First-principles data

- SnSi4C3Ge2 (space group Cm), Ga incorporated on the Si sublattice (GaSi) (site 4 of 4), 1 out of 12: DFT-PBEsol lattice parameter a 5.945 angstrom, b-axis lattice constant 3.433 angstrom, cell length c 14.99 angstrom, relative variation of the volume per atom -0.013 %
- copper scandium selenide (CuScSe2) (space group I-42d), Cd incorporated on the Sc sublattice (CdSc), 25% Cd-doped: DFT (r2SCAN) lattice parameter a 5.708 angstrom, cell length c 11.96 angstrom, mean dopant-site bond length (CN = 4) 2.648 angstrom, relative variation of the volume per atom 0.340 %
- GaAlO3 (space group R-3): DFT-PBEsol lattice parameter a 4.888 angstrom, cell length c 13.26 angstrom, ρ 5.253 g/cm³, average nearest-neighbor distance 1.885 angstrom, mean nearest-neighbour (NN) distance of aluminum for a coordination number of 6 1.919 angstrom
- LiCoAs (space group P4/nmm), Ga substituting for Li, 12.5% Ga: DFT-PBEsol lattice parameter a 3.733 angstrom, cell length c 5.950 angstrom, mean dopant-site bond length (CN = 9) 2.655 angstrom, relative variation of the volume per atom 0.296 %
- Ga7AlN2P6 (space group R3m), Zn incorporated on the Ga sublattice (ZnGa) (site 2 of 7), 14.3% Zn-doped: DFT-PBE lattice parameter a 3.684 angstrom, cell length c 74.22 angstrom, average distance from the impurity site to its closest neighbour 2.008 angstrom, relative variation of the volume per atom -1.155 %
- Sb3GaSe4Te2 (space group Cm): r2SCAN+D3(BJ) lattice parameter a 19.49 angstrom, b-axis lattice constant 4.031 angstrom, cell length c 7.158 angstrom, ρ 5.975 g/cm³, average nearest-neighbor distance 2.730 angstrom, β (conventional cell) 96.23 deg
- Sn3GeSi2N8 (space group Pm): DFT-PBE lattice parameter a 8.366 angstrom, b-axis lattice constant 3.204 angstrom, cell length c 8.430 angstrom
- indium gallium selenide (InGaSe2) (space group R3m): PBE+D3(BJ) lattice parameter a 3.897 angstrom, cell length c 24.32 angstrom
- WSeTe (space group P3m1), vanadium incorporated on the W sublattice (site 1 of 4), 1 out of 12: PBE+D3(BJ) lattice parameter a 3.386 angstrom, cell length c 26.29 angstrom, mean dopant-site bond length (CN = 6) 2.507 angstrom, relative variation of the volume per atom -0.466 %
- L10 PdPt (space group P4/mmm): DFT (r2SCAN) lattice parameter a 2.768 angstrom, cell length c 3.930 angstrom
- Cd2SeTe (space group P3m1): DFT-PBEsol lattice parameter a 4.452 angstrom, cell length c 7.283 angstrom, ρ 5.729 g/cm³, average nearest-neighbor distance 2.684 angstrom, mean nearest-neighbour (NN) distance of selenium for a coordination number of 4 2.672 angstrom
- pyrite-type MgF2: DFT-PBEsol lattice parameter a 4.940 angstrom
- Cu2O (space group Pn-3m): DFT-PBEsol lattice parameter a 4.220 angstrom; vs experiment: a = 4.27 Å (cubic, 300 K)
- indium scandium gallium oxide (In2ScGaO6) (space group R3), Sn incorporated on the Ga sublattice (SnGa), 1 out of 4: DFT-PBEsol lattice parameter a 5.372 angstrom, cell length c 14.23 angstrom, mean dopant-site bond length (CN = 6) 2.088 angstrom, relative variation of the volume per atom 2.404 %
- scandium indium gallium oxide (ScInGa2O6) (space group R3): DFT-PBE lattice parameter a 5.277 angstrom, cell length c 14.11 angstrom
- Sn2CGe (space group Cm), Al incorporated on the Sn sublattice (AlSn) (next to 1 C), 1 out of 18: DFT-PBE lattice parameter a 13.05 angstrom, b-axis lattice constant 3.892 angstrom, cell length c 11.47 angstrom, average distance from the impurity site to its closest neighbour 2.005 angstrom, relative variation of the volume per atom -1.760 %
- LiIn2 intermetallic (space group P-3m1): DFT-PBE lattice parameter a 3.343 angstrom, cell length c 7.221 angstrom
- molybdenum rhenium selenide (MoReSe4) (space group Cm): PBE+D3(BJ) lattice parameter a 12.93 angstrom, b-axis lattice constant 3.233 angstrom, cell length c 5.686 angstrom, ρ 8.458 g/cm³, average nearest-neighbor distance 2.513 angstrom, β (conventional cell) 98.76 deg
- WReO6 (space group P4/mmm), Ta substituting for W, 1 in 4: DFT-PBE lattice parameter a 3.818 angstrom, cell length c 7.645 angstrom, mean dopant-site bond length (CN = 6) 1.963 angstrom, relative variation of the volume per atom 0.996 %
- CrSiTe3 (space group R-3): PBE+D3(BJ) lattice parameter a 6.751 angstrom, cell length c 19.89 angstrom, ρ 5.875 g/cm³, average nearest-neighbor distance 2.521 angstrom, mean interlayer distance 6.628 angstrom; vs experiment: a = 6.76, c = 20.67 Å (rhombohedral layered, hexagonal setting, X-ray diffraction), density 5.621 g/cm³ (hexagonal, calculated from X-ray cell)
- InB3P2Sb2 (space group R3m), Mg substituting for In, 1 in 4: DFT-PBE lattice parameter a 3.674 angstrom, cell length c 37.43 angstrom, mean dopant-site bond length (CN = 3) 2.409 angstrom, relative variation of the volume per atom -1.331 %
- yttrium aluminum oxide (YAlO3), (11-20) film, approximately 11 Å thick: DFT-PBE lattice parameter a 5.239 angstrom, b-axis lattice constant 7.456 angstrom, average nearest-neighbor distance 1.951 angstrom, height difference Δz between the highest and lowest atoms 9.883 angstrom
- cesium silver selenide (CsAg4Se3) (space group P4/mmm), Br incorporated on the Se sublattice (BrSe) (4-fold site), 1 out of 12: DFT (LDA) lattice parameter a 4.290 angstrom, cell length c 10.24 angstrom, mean dopant-site bond length (CN = 4) 2.946 angstrom, relative variation of the volume per atom 1.455 %
- LaZnPO (space group P4/nmm), biaxially strained by -2.4% in the ordered crystal's own (001) plane: DFT-PBE lattice parameter a 3.948 angstrom, cell length c 9.133 angstrom; vs experiment: unstrained LaZnPO (P4/nmm): a = 4.04, c = 8.908 Å (powder)